| crystal | symmetry | case | method | theoretical band gap [eV] | observed |
|---|---|---|---|---|---|
| MgGeO3 (magnesium metagermanate) | P21/m, #11 | under 1 GPa pressure | rev-vdW-DF2 | 3.0 | MgGeO3 (Pbca) at ambient pressure: optical gap 5.68 eV (polycrystal, 295 K, diffuse reflectance) |
| MgIn2Se2Te2 | C2, #5 | under biaxial strain of -3.6% in the (001) plane, other dimensions fixed | DFT-r2SCAN | 1.5 | - |
| TaNiGe | P-62m, #189 | - | DFT-r2SCAN | 0.0 | - |
| Co5PtAl6 | Cmmm | - | DFT-PBEsol | 0.0 | - |
| TiAu4 | I4/m, #87 | under uniaxial strain of +3% in the [110] direction | HSE12 | 0.0 | - |
| V4TiC5 | R-3m, #166 | - | DFT-HSE06 | 0.0 | - |
| Sr4TiCoO8 | Cmmm, #65 | - | DFT-HSE06 | 2.1 | - |
| K3TaSeTe3 | R3m, #160 | - | DFT-HSE06 | 2.1 | - |
| Rb4AgI5 | Immm, #71 | - | DFT-r2SCAN | 2.8 | - |
| Hf3Ti2In3 | Immm, #71 | - | DFT (LDA) | 0.0 | - |
| HfV2Se6 | C2/m, #12 | using the HfPt2Se6 cell parameters | DFT-HSE06 | 0.0 | - |
| Fe14AlPb | Cmmm | on the lattice of Fe14AlGe | DFT-r2SCAN | 0.0 | - |